DFT results

As measured, W0.5Mo0.5SSe (alloy, P63/mmc) has an optical gap of 1.74 eV (nanostructure, UV-Vis absorbance). At the HSE06@PBE level, a neutral vacant Se site in hexagonal ordered W0.5Mo0.5SSe [P-6m2] (supercell of 24 atoms) shows a theoretical widest gap near the Fermi level of 0.873 eV and a theoretical gap between filled and empty levels of 0.873 eV.
At the PBEsol level, a (010)-oriented surface of orthorhombic Hf3C2N [Immm] (6.8 Å thick layer) shows a work function of 3.2 eV.
In the lab, Si3N4 (amorphous) shows an electron affinity of 2.1 eV. At the PBE level, a (0001)-oriented surface of β-Si3N4 [P6_3/m] (4.4 Å thick layer) shows an electron affinity of 4.4 eV.
At the PBEsol level, a (010)-oriented surface of orthorhombic NbMo [Cmmm] (13.6 Å thick layer) shows a mean distance to the nearest neighbour of 2.721 Å, a distance between the film's outermost nuclei of 11.37 Å and a shortest distance between two atoms of 2.660 Å.
According to PBEsol, rhombohedral LiBiHfTiO6 [R3] has a formation energy of -2.6 eV per atom.
At the PBEsol level, a (101)-oriented surface of tetragonal CsFe2As2 [I4/mmm] (3.6 Å thick layer) shows a surface energy of 0.9 J/m².
At the PBEsol level, GaAl5Sb5As [Pm] shows a density of 4.372 g/cm³, a mean distance to the nearest neighbour of 2.598 Å, a lattice constant a of 7.445 Å, a lattice constant b of 4.305 Å, a lattice constant c of 10.53 Å and a β of the conventional cell of 90.08 °.
According to PBE+D4, orthorhombic ordered Cd0.75Zn0.25Se0.5Te0.5 [Cmm2] has a hole mass (harmonic mean over directions) of 0.146 m_e.